Computed values

[DFT-r2SCAN] Hf5Au3 (space group P4/mmm) (remark: the magnetic order is undecided): maximum atomic magnetic moment μ_max = 0.39 μ_B, net magnetization = 0.00 T, modulus of the electron spin polarization P(EF) = 0.00 %, FM stabilisation energy against the most favourable competing order = 0.0 meV per magnetic atom
[r2SCAN+U] PdCrTiO6 (space group P42nm): maximum atomic magnetic moment μ_max = 1.77 μ_B, net magnetization = 0.25 T, FM stabilisation energy against the most favourable competing order = 2 meV per magnetic atom
[DFT-r2SCAN] Ga7Gd24O48Y (space group #8) (remark: the magnetic order is undecided): maximum atomic magnetic moment μ_max = 6.86 μ_B, net magnetization = 0.00 T, FM stabilisation energy against the most favourable competing order = -3 meV per magnetic atom
[DFT-r2SCAN] O7Ra3Ru2 (space group #139) (remark: the magnetic order is undecided): maximum atomic magnetic moment μ_max = 1.18 μ_B, net magnetization = 0.27 T, modulus of the electron spin polarization P(EF) = 71 %, FM stabilisation energy against the most favourable competing order = 0.0 meV per magnetic atom
[DFT-HSE06] Ba2MnO7Si2 (space group #113): maximum atomic magnetic moment μ_max = 4.09 μ_B, net magnetization = 0.00 T, FM stabilisation energy against the most favourable competing order = -1 meV per magnetic atom [experimental value: ordered moment = 4.1 μB (powder, for Mn, neutron diffraction at 0.53 TN)]
[DFT-r2SCAN] Ni2PrPt3 (space group #191) (remark: 4f moments left out; the magnetic order is undecided): maximum atomic magnetic moment μ_max = 0.41 μ_B, net magnetization = 0.00 T, modulus of the electron spin polarization P(EF) = 0.00 %, FM stabilisation energy against the most favourable competing order = -2 meV per magnetic atom
[r2SCAN+rVV10] Ba3OsN3 (space group P63/m): maximum atomic magnetic moment μ_max = 0.50 μ_B, net magnetization = 0.00 T, FM stabilisation energy against the most favourable competing order = -55 meV per magnetic atom
[DFT-r2SCAN] NiO15V9 (space group #2) (remark: the magnetic order is undecided): maximum atomic magnetic moment μ_max = 1.50 μ_B, net magnetization = 0.71 T, modulus of the electron spin polarization P(EF) = 100 %, FM stabilisation energy against the most favourable competing order = -23 meV per magnetic atom
[DFT-r2SCAN] Hf4N4Ti (space group #87) (remark: the magnetic order is undecided): maximum atomic magnetic moment μ_max = 0.17 μ_B, net magnetization = 0.04 T, modulus of the electron spin polarization P(EF) = 21 %, FM stabilisation energy against the most favourable competing order = 0.0 meV per magnetic atom
[DFT-r2SCAN] Bi15PdS48Sc16 (space group #1) (remark: the magnetic order is undecided): maximum atomic magnetic moment μ_max = 0.42 μ_B, net magnetization = 0.01 T, FM stabilisation energy against the most favourable competing order = 0.0 meV per magnetic atom
[DFT-r2SCAN] Sc5Ge2Te2 (space group Cmce) (remark: the magnetic order is undecided): maximum atomic magnetic moment μ_max = 0.38 μ_B, net magnetization = 0.12 T, modulus of the electron spin polarization P(EF) = 13 %, FM stabilisation energy against the most favourable competing order = 3 meV per magnetic atom
[DFT-r2SCAN] CaGeMn (space group #129): maximum atomic magnetic moment μ_max = 3.91 μ_B, net magnetization = 0.00 T, FM stabilisation energy against the most favourable competing order = -320 meV per magnetic atom [experimental value: ordered moment = 3.34 μB (powder, for Mn, neutron diffraction)]
[DFT-r2SCAN] AgEuMg2 (space group #63): maximum atomic magnetic moment μ_max = 6.90 μ_B, net magnetization = 0.00 T, modulus of the electron spin polarization P(EF) = 0.00 %, FM stabilisation energy against the most favourable competing order = -24 meV per magnetic atom
[r2SCAN+U] Cr2Li3O6V (space group #12): maximum atomic magnetic moment μ_max = 2.41 μ_B, net magnetization = 0.00 T, FM stabilisation energy against the most favourable competing order = -50 meV per magnetic atom
[r2SCAN+U] vanadium trioxide (V2O3) (space group #73) (remark: the magnetic order is undecided): maximum atomic magnetic moment μ_max = 1.54 μ_B, net magnetization = 0.00 T, FM stabilisation energy against the most favourable competing order = -3 meV per magnetic atom [experimental value: V2O3 (monoclinic, C2/c): ordered moment = 1.2 μB (for V, low-temperature insulating phase)]
[DFT-r2SCAN] CePd2Sn3 (space group #57) (remark: the magnetic order is undecided): maximum atomic magnetic moment μ_max = 1.04 μ_B, net magnetization = 0.00 T, modulus of the electron spin polarization P(EF) = 0.00 %, FM stabilisation energy against the most favourable competing order = -1 meV per magnetic atom
[r2SCAN+rVV10] Rb2Pd2Hg (space group R-3m) (remark: the magnetic order is undecided): maximum atomic magnetic moment μ_max = 0.01 μ_B, net magnetization = 0.01 T, modulus of the electron spin polarization P(EF) = 3 %
[DFT-r2SCAN] Cu3Au-type MnNi3: maximum atomic magnetic moment μ_max = 3.54 μ_B, net magnetization = 1.45 T, modulus of the electron spin polarization P(EF) = 30 %, FM stabilisation energy against the most favourable competing order = 97 meV per magnetic atom [experimental value: ordered moment = 3.5 μB (for Mn, neutron diffraction), saturation magnetisation = 1.09 T (Cu3Au(L1_2) type, ordered, extrapolated to 0 K, highest reported value)]
[DFT-r2SCAN] Cu8Ho8Pb7Sr (space group #42) (remark: 4f moments left out; the magnetic order is undecided): maximum atomic magnetic moment μ_max = 0.05 μ_B, net magnetization = 0.02 T, modulus of the electron spin polarization P(EF) = 3 %, FM stabilisation energy against the most favourable competing order = 1 meV per magnetic atom
[DFT-r2SCAN] AgNY3 (space group #221): maximum atomic magnetic moment μ_max = 0.12 μ_B, net magnetization = 0.13 T, modulus of the electron spin polarization P(EF) = 35 %, FM stabilisation energy against the most favourable competing order = 12 meV per magnetic atom
[DFT-r2SCAN] FeIr17Mg36 (space group #123) (remark: the magnetic order is undecided): maximum atomic magnetic moment μ_max = 3.16 μ_B, net magnetization = 0.00 T, modulus of the electron spin polarization P(EF) = 0.00 %, FM stabilisation energy against the most favourable competing order = -2 meV per magnetic atom
[DFT-r2SCAN] Co7Ge (space group #25): maximum atomic magnetic moment μ_max = 1.95 μ_B, net magnetization = 1.58 T, modulus of the electron spin polarization P(EF) = 55 %, FM stabilisation energy against the most favourable competing order = 111 meV per magnetic atom
[r2SCAN+U+rVV10] MoNa3O4 (space group #31): maximum atomic magnetic moment μ_max = 0.45 μ_B, net magnetization = 0.00 T, FM stabilisation energy against the most favourable competing order = -5 meV per magnetic atom
[DFT-r2SCAN] MnRuAs4 (space group P2/m): maximum atomic magnetic moment μ_max = 3.01 μ_B, net magnetization = 0.00 T, modulus of the electron spin polarization P(EF) = 0.00 %, FM stabilisation energy against the most favourable competing order = -58 meV per magnetic atom
[DFT-r2SCAN] AlBFe (space group #63): maximum atomic magnetic moment μ_max = 1.54 μ_B, net magnetization = 0.57 T, modulus of the electron spin polarization P(EF) = 20 %, FM stabilisation energy against the most favourable competing order = 33 meV per magnetic atom
[r2SCAN+rVV10] In16Nb15MoO48 (space group P1) (remark: the magnetic order is undecided): maximum atomic magnetic moment μ_max = 0.45 μ_B, net magnetization = 0.01 T, FM stabilisation energy against the most favourable competing order = 0.0 meV per magnetic atom
[DFT-r2SCAN] TiCoNi2 (space group Amm2): maximum atomic magnetic moment μ_max = 1.23 μ_B, net magnetization = 0.23 T, modulus of the electron spin polarization P(EF) = 74 %, FM stabilisation energy against the most favourable competing order = 24 meV per magnetic atom
[r2SCAN+rVV10] IrMnY (space group #74): maximum atomic magnetic moment μ_max = 3.48 μ_B, net magnetization = 0.00 T, modulus of the electron spin polarization P(EF) = 0.00 %, FM stabilisation energy against the most favourable competing order = -133 meV per magnetic atom
[DFT-r2SCAN] BBeFe (space group #63): maximum atomic magnetic moment μ_max = 1.57 μ_B, net magnetization = 0.00 T, modulus of the electron spin polarization P(EF) = 0.00 %, FM stabilisation energy against the most favourable competing order = -31 meV per magnetic atom
[DFT-r2SCAN] FeGaMn14 (space group #65): maximum atomic magnetic moment μ_max = 3.83 μ_B, net magnetization = 0.40 T, modulus of the electron spin polarization P(EF) = 18 %
[DFT-r2SCAN] Fe3MnSc2 (space group #166): maximum atomic magnetic moment μ_max = 3.02 μ_B, net magnetization = 0.00 T, modulus of the electron spin polarization P(EF) = 0.00 %, FM stabilisation energy against the most favourable competing order = -9 meV per magnetic atom
[r2SCAN+U] F6MnNi (space group #148): maximum atomic magnetic moment μ_max = 2.56 μ_B, net magnetization = 0.64 T, FM stabilisation energy against the most favourable competing order = 5 meV per magnetic atom [experimental value: saturation moment per atom = 0.569 μB (LiSbF6 type, 4.2 K, magnetization vs 1/H)]